CoAg3C6N6 (P-31m): calculated and measured properties

Lattice constant a
- calculated, r²SCAN: 6.658 Å
- lab: 7.031 Å (300 K, neutron powder diffraction)

Highest zone-center phonon (calculated without LO-TO splitting)
- calculated, GGA-PBEsol: 2257 cm⁻¹
- calculated, r²SCAN: 2266 cm⁻¹
- lab: 2205 cm⁻¹ (80 K, Raman spectroscopy)

Lattice constant c
- calculated, r²SCAN: 7.41 Å
- lab: 7.373 Å (trigonal, powder, 16 K, x-ray diffraction)
- lab: 7.102 Å (x-ray powder diffraction)

Bulk modulus
- calculated, r²SCAN: 25.2 GPa
- lab: 6.5 GPa